Calculated properties

r2SCAN+rVV10 gives zinc-blende MgSe a K_0 of 51 GPa. Experiment gives MgSe (Fm-3m) a bulk modulus of 62.8 GPa (powder, energy-dispersive X-ray diffraction under pressure).
r²SCAN predicts that hexagonal Ti4SnC2Sb in P-6m2 has a K_0 of 145 GPa.
r²SCAN predicts that monoclinic CsAg(NO3)2 in C2/m has a K_0 of 22 GPa.
r2SCAN+U gives rhombohedral NaBi2FeO6 in R3 a K_0 of 109 GPa.
r²SCAN gives hexagonal SrMg5 in P6/mmm a K_0 of 31 GPa.
r²SCAN predicts that orthorhombic Sc3NiZn2 in Cmmm has a K_0 of 91 GPa.
r²SCAN predicts that LaMgIrZn2 in Imm2 has a K_0 of 75 GPa.
r²SCAN predicts that tetragonal HfZnGe in I4/mmm has a K_0 of 123 GPa.
r²SCAN predicts that tetragonal V2CrB2 in P4/mbm has a K_0 of 264 GPa.
r²SCAN predicts that La2O2Se in I4/mmm has a K_0 of 75 GPa.
r²SCAN gives hexagonal SrNi2Cu3 in P6/mmm a K_0 of 109 GPa.
r²SCAN predicts that orthorhombic Zr2TaRh3 in Immm has a K_0 of 193 GPa.